Computed values

crystal, symmetry, system, theory, remark, ionization potential [eV], measured
Ga2Al3P2As3, Imm2, "(100) surface, 8.0 Å film", DFT-r2SCAN, -, 5.65, -
GeSb2Se4, R3m, "sheet, 1 layer", LAK, doubtful, 4.85, -
ordered Sn0.5Si0.5O2 (1 0 0), "Pmn21, No. 31", 5.9 Å film, DFT-PBEsol, -, 7.54, -
RbSrCO3F, P-6m2, "(11-20) surface, 10.5 Å film", DFT-PBEsol, -, 5.35, -
ordered Mg0.5Zn0.5Te (11-20), "R3m, No. 160", 4.4 Å film, DFT-PBE, -, 5.58, -
ilmenite-type LiNbO3 (0001), -, 9.4 Å film, DFT-PBE, -, 6.94, -
ordered GeS0.5Se0.5, "P21/m, No. 11", "atomically thin sheet, 1 layer", MS2, -, 4.75, "GeS0.5Se0.5 (alloy, Pnma): ionisation energy = 5.6 eV (XPS)"
LiPS4Zn (1 0 0), "I-4, No. 82", 14.3 Å film, DFT-PBE, -, 6.06, -
Te2W, -, atomically thin sheet, DFT-HSE06, -, 5.03, -
Cl4H2Mg3 (1 0 0), "I4/mmm, No. 139", 3.6 Å film, revPBE+D3(BJ), -, 7.37, -
Br3CsSr (1 0 0), "Pnma, No. 62", 8.4 Å film, DFT-PBEsol, -, 6.56, -
CdI2-type Br2Mg, -, "atomically thin sheet, 1 layer", PBE+D2, -, 7.33, -
NaS2Y (11-20), "R-3m, No. 166", 3.9 Å film, DFT-PBE, -, 5.60, -
GaS, -, "Sb_S center in a sheet, 1 in 18", DFT-HSE06, doubtful, 6.32, -
PbS, -, atomically thin sheet, RPBE, -, 3.92, -
HfO4Sn (1 0 0), "Cmmm, No. 65", 13.7 Å film, HSE06@PBE, -, 8.72, -
AlAs3GaIn (1 1 0), "C2221, No. 20", 16.5 Å film, HSE06@PBE, -, 4.96, -
MgSe, -, "slab model of the (11-20) surface, about 8 Å thick, with S for the outermost Se", r2SCAN+rVV10, -, 6.61, -
alpha-Ge (1 1 1), -, "6.6 Å film, hydrogen-capped", DFT (LDA), -, 4.19, -
rock-salt PbSe (0 0 1), -, 9.2 Å film, r2SCAN+rVV10, -, 4.54, -
ordered W0.5Mo0.5S2, "Pmma, No. 51", "atomically thin sheet, 3 layers", optB88-vdW, -, 5.57, -
ordered Sn0.5Ge0.25Si0.25 (11-20), "R3m, No. 160", "8.4 Å film, hydrogen-capped", PBE+D3(BJ), -, 4.48, -
SeZn, -, "slab model of the (11-20) surface, about 8 Å thick", PBE+D3(BJ), -, 5.89, -
GeHfO4 (1 0 0), "Cmmm, No. 65", 6.5 Å film, DFT-PBE, -, 8.05, -